DFT results

| formula | symmetry | functional | volume per atom [Å^3/atom] | lab value |
|---|---|---|---|---|
| monoclinic Cd2MgTe3 | #8 | DFT (PBEsol) | 34 | - |
| cubic AgBr6CsInK | #216 | SevenNet-l3i5 (machine-learned potential) | 35 | - |
| monoclinic MoTe4W | #8 | PET-OMat-S+D3(BJ) (machine-learned potential) | 24 | - |
| monoclinic Cd10SSeTe8 | #8 | Stillinger-Weber (force field) | 32 | - |
| alpha-stannous oxide | - | PBE+D3(BJ) | 17 | volume = 18.13 Å³/atom (296 K, diffraction) |
| trigonal Cd2HgS2Se | #156 | DFT (PBEsol) | 26 | - |
| trigonal Cu3Ir3NiPt2 | #157 | DFT (PBE) | 14 | - |
| orthorhombic GePd2Si | #31 | DFT (PBE) | 16 | - |
| tetragonal Al4Co2NiPt | #123 | PET-OMat-S (machine-learned potential) | 13 | - |
| orthorhombic Mg2STe | #31 | DFT-LDA | 27 | - |
| monoclinic Ga2InN6Sc3 | #8 | PET-OMat-S (machine-learned potential) | 11 | - |
| trigonal SSeZr | #164 | PET-OMat-S+D3(BJ) (machine-learned potential) | 23 | - |
| Pd (palladium) | - | DFT (PBEsol) | 15 | volume = 14.75 Å³/atom (diffraction) |
| trigonal CdHgTe2 | #156 | DFT (r2SCAN) | 35 | - |
| cubic Ga4PSb3 | #215 | PET-OMat-S (machine-learned potential) | 28 | - |
| alpha-quartz silicon dioxide | - | DFT (PBEsol) | 13 | volume = 12.56 Å³/atom (diffraction) |
| Nb4ZnAg2Al6Si3 | Pmm2 | DFT (PBEsol) | 15 | - |
| cubic CoFe7 | #229 | PET-OMat-S (machine-learned potential) | 11 | - |
| trigonal Ba3NbO9SrTa | #156 | PW91 | 16 | - |
| γ-triphosphorus pentanitride | #44 | MACE-MPA-0+D3(BJ) (machine-learned potential) | 9 | volume = 9.25 Å³/atom (diffraction) |
| monoclinic AlAs3In2 | #6 | DFT (PBEsol) | 26 | - |
| L10 PdPt | - | DFT (r2SCAN) | 15 | - |
| monoclinic Ge3N8Si3 | #6 | MACE-MPA-0 (machine-learned potential) | 12 | - |
| rhombohedral MgSe2Sn | #166 | PET-OMat-S (machine-learned potential) | 25 | - |
| Zr4C3N | Pm-3m | DFT (PBEsol) | 12 | - |
| rhombohedral Al2GaO6Sc | #146 | SevenNet-0 (machine-learned potential) | 10 | - |
| rhombohedral Ge2SiSn | #160 | DFT (PBEsol) | 25 | - |
| rock-salt hafnium mononitride | #225 | DFT (PBE) | 12 | volume = 11.53 Å³/atom (diffraction) |
| tetragonal Cd2Pb2SSe3 | #139 | DFT-LDA | 24 | - |
| GaAlP2 | Pmc21 | DFT (PBE) | 21 | - |
| rhombohedral Cl6CoSn | #146 | rev-vdW-DF2 | 24 | - |
| Si6SnGe5 | P31m | PET-OMat-S (machine-learned potential) | 23 | - |